Calculated properties

Formula  Space group  Case  experimental value  Method  Remark  Result
Zr<sub>3</sub>Nb<sub>2</sub>C<sub>5</sub>  I4/mmm  -  -  DFT (PBE)  -  cell volume per atom 12 Å³ per atom
HfWO<sub>5</sub>  Pmc2<sub>1</sub>  on the lattice of TiWO5  -  DFT (PBEsol)  -  avg. NN distance r<sub>NN</sub> 1.845 Å; mean distance between the hafnium site and the 4 closest atoms 1.947 Å
TaNb<sub>2</sub>AsO<sub>10</sub>  Pm  -  -  DFT (r2SCAN)  -  direction-averaged hole mass m<sub>h</sub> (harmonic mean) 1.721 m_e
SbAlPAs  P3m1  -  -  DFT (PBEsol)  -  density 3.953 g/cm^3; avg. NN distance r<sub>NN</sub> 2.486 Å; lattice constant a 3.881 Å; length of lattice vector c 8.201 Å; mean distance between the antimony site and the 4 closest atoms 2.894 Å
Pb<sub>3</sub>SiGe<sub>4</sub>  P-43m  on the lattice of Sn3SiGe4  -  PET-MAD-S 1.6 (machine-learned potential)  -  K<sub>0</sub> 71 GPa
hexagonal CdSe  -  -  C33 = 81.7 GPa (hexagonal, 298 K, ultrasound), C44 = 13.2 GPa (at room temperature, on a single crystal), Poisson's ratio = 0.38 (polycrystal, 295 K, from pulse-echo speeds of sound), longitudinal speed of sound = 3.68 km/s (polycrystal, 295 K, ultrasonic pulse-echo), transverse speed of sound = 1540 m/s (hexagonal, class 6mm, piezoelectrically stiffened shear mode v4D), Debye temperature = 181 K  DFT (PBE)  -  elastic constant C<sub>33</sub> 73.51 GPa; elastic constant C<sub>44</sub> 12.70 GPa; polycrystalline Poisson's ratio ν (Hill average) 0.354; polycrystalline longitudinal sound velocity 3.483 km s⁻¹; v<sub>t</sub> (polycrystal) 1.657 km s⁻¹; Debye temperature from elastic wave velocities 178.9 K
AgFeF<sub>4</sub>  Cmmm  -0.5% uniaxial strain along [100]  -  DFT (PBEsol)  -  largest on-site spin moment 3.962 μB; elastic strain energy 0.205 meV per atom; uniaxial normal stress (compression negative) -0.545 GPa
Cd<sub>2</sub>Zn<sub>2</sub>S<sub>3</sub>Se  P3m1  +1.5% uniaxial strain along [0001]  -  Stillinger-Weber (force field)  -  elastic strain energy 1.801 meV per atom; uniaxial normal stress (compression negative) 1.695 GPa
MgFe3Hg3O8  C2/m  -  -  PBE+U  -  total magnetic moment per atom 0.3 μB/atom
TlInAsI  Fmmm  -  -  SCAN  doubtful  density of states N(E) averaged over approximately E<sub>F</sub> ± 0.2 eV 0.078 states/eV per atom
Si<sub>7</sub>C<sub>6</sub>Ge  R3m  at 4 GPa  -  rev-vdW-DF2  -  ΔV/V<sub>0</sub> -5.233 %
Na<sub>4</sub>SSe  P4/mmm  -1% biaxial strain in the (001) plane  -  PET-MAD-S 1.6 (machine-learned potential)  -  minimum optical phonon frequency ω<sub>min</sub> at the Γ point (imaginary modes negative) 120.4 cm⁻¹
Cr<sub>2</sub>WMoN<sub>4</sub>  P3m1  -  -  DFT (PBEsol)  -  density of states N(E) averaged over approximately E<sub>F</sub> ± 0.4 eV 0.585 states/eV per atom
ZrTaCSi  R3m  at 6 GPa  -  DFT (PBEsol)  -  cell volume per atom 14 Å³ per atom
Li<sub>3</sub>Te<sub>4</sub>NbO<sub>12</sub>  P1  -  -  DFT (PBEsol)  doubtful: it includes the strain energy of another functional's geometry  formation energy from the elements -1.6 eV per atom
Ag<sub>2</sub>In<sub>2</sub>Si  Cm  at 16 GPa  -  PET-MAD-S 1.6 (machine-learned potential)  -  cell volume per atom 17 Å³ per atom
PbSi<sub>2</sub>Ge<sub>3</sub>  Cm  on the lattice of SnSi2Ge3  -  DFT (PBEsol)  -  avg. NN distance r<sub>NN</sub> 2.418 Å; mean distance between the lead site and the 4 closest atoms 2.626 Å
ScCu<sub>2</sub>InO<sub>4</sub>  C2/m  -3% biaxial strain in the (001) plane  -  DFT-LDA  -  average in-plane stress (tensile positive) -7.148 GPa
t-Se  -  -  shear modulus = 6.46 GPa (gray), Young's modulus = 24 GPa, C11 = 18.6 GPa (trigonal, single crystal, 298 K), C12 = 7.1 GPa (hexagonal, single crystal, 300 K), C13 = 20.2 GPa (at room temperature, on a single crystal)  DFT-LDA  -  Voigt–Reuss–Hill shear modulus 26.45 GPa; Young's modulus (Voigt–Reuss–Hill average) 64.76 GPa; elastic constant C<sub>11</sub> 53.77 GPa; elastic constant C<sub>12</sub> 15.03 GPa; elastic constant C<sub>13</sub> 34.95 GPa
Zn<sub>3</sub>GeO<sub>4</sub>  Cm  on the lattice of Sn3GeO4  -  r2SCAN+rVV10  -  avg. NN distance r<sub>NN</sub> 1.947 Å; mean distance between the zinc site and the 4 closest atoms 2.108 Å
ZrSe2  -  sheet, +6% uniaxial strain in its plane, at right angles to a shortest lattice vector, other dimensions held  -  HSE06@PBE  -  EA 4.6 eV
ZnO  P6<sub>3</sub>mc  -  ZnO (wurtzite, P63mc): band gap = 3.37 eV (bulk)  HSE06@PBE  -  calculated band gap 2.4 eV
K<sub>2</sub>NaAlF<sub>6</sub>  Fm-3m  -2% biaxial strain in the (111) plane  -  DFT (r2SCAN)  -  low-frequency dielectric constant 6
GeGa2Te4  R-3m  -  -  rSCAN  -  density of states N(E) averaged over approximately E<sub>F</sub> ± 0.2 eV 0.424 states/eV per atom
Cu<sub>2</sub>NF  P-4m2  -  -  DFT (r2SCAN)  -  lattice constant a 2.893 Å; length of lattice vector c 5.546 Å; density 5.728 g/cm^3; avg. NN distance r<sub>NN</sub> 1.938 Å; shortest F–neighbor distance in the first coordination shell 2.151 Å; maximum first-shell F–neighbour separation r<sub>max</sub> 2.151 Å
CdGeO3 ilmenite  R-3  -  -  DFT (PBEsol)  -  calculated band gap 1.6 eV
marcasite-type RuP<sub>2</sub>  Pnnm  -  -  r2SCAN+rVV10  -  K<sub>0</sub> 205 GPa
Si2N2O  Cmc21  +3% uniaxial strain along [010], other dimensions held  -  DFT-LDA  -  calculated band gap 4.6 eV
WPO5  Pnma  -  -  DFT (r2SCAN)  -  calculated band gap 0.0 eV
Mn2PAs  Pmn21  -  -  DFT (PBE)  -  total magnetic moment per atom 0.7 μB/atom
L12 TaCo<sub>3</sub>  -  -1.5% biaxial strain in the (111) plane  unstrained TaCo3 (Pm-3m): volume = 12.36 Å³/atom (diffraction)  EAM (force field)  -  cell volume per atom 12 Å³ per atom
Ta<sub>2</sub>TiC<sub>3</sub>  I4/mmm  -  -  PET-OMat-S (machine-learned potential)  -  cell volume per atom 11 Å³ per atom